{"compound": "BaSrPb2O6", "space_group": "P4/mmm, tetragonal", "method": "r²SCAN+rVV10", "density of states N(E) averaged over approximately EF ± 0.2 eV [states/eV per atom]": 0.173}
{"compound": "Cd5Hg3S7Se", "space_group": "R3m, rhombohedral", "system": "+4.5% uniaxial strain along [0001]", "method": "DFT (PBE)", "lattice parameter along the a axis [angstrom]": 4.183, "lattice parameter c [angstrom]": 86.79, "mass density [g/cc]": 5.558, "mean NN distance [angstrom]": 2.603, "minimum distance from S to its nearest neighbors [angstrom]": 2.589, "maximum first-shell S–neighbour separation r_max [angstrom]": 2.633}
{"compound": "LuBiSc2O6", "space_group": "P4/mmm, tetragonal", "method": "HSE06 hybrid DFT", "calculated bandgap [eV]": 2.39}
{"compound": "Cr2AlB2", "space_group": "Cmmm", "system": "+1% biaxial strain in the (100) plane", "method": "DFT (PBE)", "calculated bandgap [eV]": 0.00}
{"compound": "epsilon-FeSi", "space_group": "P213", "system": "-0.5% biaxial strain in the (111) plane", "method": "MACE-MPA-0 (machine-learned potential)", "strain energy Es [meV/atom]": 0.680, "average in-plane stress (tensile positive) [GPa]": -2.034}
{"compound": "Na5H7Se4O18", "space_group": "P-1, triclinic", "system": "+2.4% biaxial strain in the (010) plane", "method": "PET-OMat-S+D3(BJ) (machine-learned potential)", "atomic volume [Å^3/atom]": 12.3, "expt.": "unstrained Na5H7Se4O18 (P-1): volume = 11.94 Å³/atom (diffraction)"}
{"compound": "CoPtSi2", "space_group": "P21, monoclinic", "method": "DFT (PBEsol)", "mass density [g/cc]": 10.36, "mean NN distance [angstrom]": 2.352, "lattice parameter along the a axis [angstrom]": 4.551, "lattice parameter b [angstrom]": 4.639, "lattice parameter c [angstrom]": 4.712, "∠(a, c) of the conventional cell [°]": 91.46}
{"compound": "HfZrO4", "space_group": "P-4m2", "system": "+2.25% shear strain between [001] and [110]", "method": "GW (G₀W₀@PBE)", "calculated direct gap Eg,dir [eV]": 6.000}
{"compound": "2H-WSe2", "system": "-4.5% uniaxial strain along [0001], other dimensions held", "method": "PBE+D3(BJ)", "lowest zone-center optical phonon frequency (negative if imaginary) [cm^-1]": 36.39, "average high-frequency dielectric constant": 14.28, "zero-frequency electronic refractive index (directional average)": 3.780, "expt.": "unstrained WSe2 (P63/mmc): refractive index = 4.5"}
{"compound": "beta-NaS", "space_group": "P63/mmc, hexagonal", "method": "DFT (PBEsol)", "lattice parameter along the a axis [angstrom]": 4.456, "lattice parameter c [angstrom]": 10.04, "mass density [g/cc]": 2.118, "mean NN distance [angstrom]": 2.512, "minimum distance from Na to its nearest neighbors [angstrom]": 2.790, "maximum first-shell Na–neighbour separation r_max [angstrom]": 2.944, "expt.": "a = 4.494, c = 10.228 Å (X-ray rotation and powder photographs), density = 2.05 g/cm³ (β, Li2O2 type)"}
{"compound": "Co3PtGeSi3", "space_group": "Pm, monoclinic", "method": "r2SCAN meta-GGA", "remark": "doubtful", "density of states N(E) averaged over approximately EF ± 0.2 eV [states/eV per atom]": 0.289}
{"compound": "LuScSi2O7", "space_group": "C2/m, monoclinic", "system": "C2 order with 67% unlike pairs", "method": "SevenNet-0 (machine-learned potential)", "Hill shear modulus [GPa]": 64.79, "VRH Young's modulus [GPa]": 169.8, "frequency of the highest optical mode at Γ in the computed cell [cm^-1]": 1086, "Poisson's ratio (Voigt–Reuss–Hill average)": 0.311, "speed of sound (longitudinal, polycrystalline) [km/s]": 7.025, "isotropic aggregate VS [km/s]": 3.681}